Simulation summary

Within rVV10, type-I clathrate K₄Si₂₃ is found to have a v_L of 7.47 km/s, a shear wave velocity of 4.54 km/s and a θ_D of 543 K. In experiments on it, the Debye temperature is 577 K (type-I clathrate).
Within r2SCAN0, fluorite TbO2 [Fm-3m] (4f electrons in the valence) is found to have a volume of 11.7 A^3/atom. When TbO2 (Fm-3m) is measured, the volume is 11.85 Å³/atom (diffraction).